First-principles data

Formula  Space group  System  observed  Functional  Result
orthorhombic ReMoB2  Amm2, no. 38  on the lattice of ReCrB2  -  r2SCAN+rVV10  mean density of states in a window of roughly ±0.2 eV centred on EF 0.366 states/eV per atom; Fermi velocity averaged over the Fermi surface 7.230 10⁵ m/s
In  I4/mmm  +1.6% uniaxial strain along [110]  unstrained In (I4/mmm): plasma energy = 10.9 eV (unrestricted Drude plus two-Lorentz fit)  vdW-DF2  mean density of states in a window of roughly ±0.2 eV centred on EF 0.665 states/eV per atom; Fermi velocity averaged over the Fermi surface 10.57 10⁵ m/s; direction-averaged Drude plasma frequency 7.926 eV; ρ × λ (directional average) 9.150 10⁻¹⁶ Ω m²
orthorhombic Hf2AlSi2  Immm, no. 71  -1.6% biaxial strain in the (010) plane  -  r2SCAN+SOC  mean density of states in a window of roughly ±0.2 eV centred on EF 0.368 states/eV per atom; ΔE vs. the undeformed cell 7.515 meV/atom; average in-plane stress (tensile positive) -4.592 GPa
rhombohedral Ta3C2  R-3m, no. 166  -  -  rev-vdW-DF2  mean density of states in a window of roughly ±0.2 eV centred on EF 0.287 states/eV per atom